ordered Al0.5In0.5Sb (P-4m2, tetragonal) by PBE+D4 => Debye temperature from elastic constants 230.3 K
ZrGeO4 (Cmmm) by SevenNet-0+D3(BJ) (machine-learned potential) => volume per atom 11.3 Å³ per atom [measured: ZrGeO4 (I41/a): volume = 10.41 Å³/atom (diffraction)]
PbCdI4 (R-3m, rhombohedral), neutral missing iodine atom (next to 3 Cd), supercell of 24 atoms by DFT-LDA (remark: doubtful) => total spin moment per cell 0.410 μB, maximum site-projected spin moment 0.029 μB
ordered Ga1.5Al0.5O3 (Cm, monoclinic), substitutional nitrogen impurity at the oxygen site (site 3 of 6), x_N = 16.7% by DFT (PBEsol) => cell length a 12.40 Å, length of lattice vector b 2.999 Å, unit-cell edge length c 5.825 Å, average distance from the impurity site to the 4 nearest atoms 2.014 Å, volumetric strain based on volume per atom 2.323 %
Bi4Sb2Te9 (C2/m, monoclinic) by PET-MAD-S 1.6+D3(BJ) (machine-learned potential) => bulk elastic modulus 28 GPa
Pb3Hf3N8 (Imm2, orthorhombic), substitutional carbon impurity at the nitrogen site (site 4 of 4), substituted fraction x = 1/16 by r2SCAN meta-GGA (remark: doubtful: it includes the strain energy of another functional's geometry) => substitution energy 3.67 eV
ordered In0.5Al0.5P (Cm, monoclinic) by DFT (PBE) => εs 12.1
GaSBr (Pmmn, orthorhombic), isolated sheet, 2-layer by PBE+D3(BJ)+SOC => electron affinity 4.94 eV